First-principles data

Formula  Space group  System  experimental value  Method  Average volume per atom [Å³ per atom]
C₃H₃IN₂O₃  P2₁/m  external pressure of 1.5 GPa  -  rVV10  11.6
CaInSn  P6₃/mmc  external pressure of 2 GPa  -  r²SCAN+SOC  25.8
B₂BaGa₂O₇  R32  -  B2BaGa2O7 (Cmcm): volume = 12.36 Å³/atom (diffraction)  TM  15.7
Cu4ScInAl2S4Se4  C2  -2% biaxial strain in the (100) plane  -  CHGNet 0.3.0 (machine-learned potential)  21.4